Simulation summary

Calculations on tetragonal Zn4Hg3Se7 in I-4m2 with PET-OMAD-S (machine-learned potential) yield a bulk modulus K of 57 GPa.
Calculations on orthorhombic BiZr2Ti2Sb in Cmcm with r²SCAN yield a mean interatomic distance between antimony and its 9 nearest neighbouring atoms of 2.969 Å.
Experiment gives unstrained PtS (P42/mmc) a volume of 18.36 Å³/atom (diffraction). Calculations on tetragonal PtS in P42/m ((001)-plane biaxial strain: -1.5%) with GFN1-xTB (tight binding) yield a volume of 18 Å³ per atom.
Calculations on monoclinic Mo2H in C2/m with HSE06 yield a density of states N(E) averaged over approximately E_F ± 0.2 eV of 0.505 states/eV per atom and a mean Fermi velocity ⟨v_F⟩ of 6.502 10⁵ m/s.
Calculations on Be5STe4 in Imm2 with SCAN+rVV10 yield an electron effective mass m* of 0.37 m₀.
With PET-OMAD-S (machine-learned potential), we obtain for trigonal ordered YIn1.5Ga1.5N4 in P3m1 a lowest q = 0 optical phonon frequency ν_opt (minus sign if imaginary) of 29.84 cm⁻¹, a direction-averaged lattice contribution to the thermal conductivity at room temperature of 20.82 W/m·K, a lattice thermal conductivity perpendicular to the c axis at room temperature of 26.53 W/m·K, a κ_L along the c axis at room temperature of 9.399 W/m·K and a κ_l,avg (300 K, no isotope scattering) of 21.17 W/m·K.
With PBEsol, we obtain for trigonal NbHfYO6 in P-31c a lowest q = 0 optical phonon frequency ν_opt (minus sign if imaginary) of 54.53 cm⁻¹, a one-third of the trace of the high-frequency dielectric tensor of 4.808, a zero-frequency electronic refractive index (directional average) of 2.193 and a signed birefringence (n_ε − n_ω) of -0.256.
With PBEsol, we obtain for TiCuAl5 in P4/mmm a ρ(300 K) of 23 micro-ohm cm.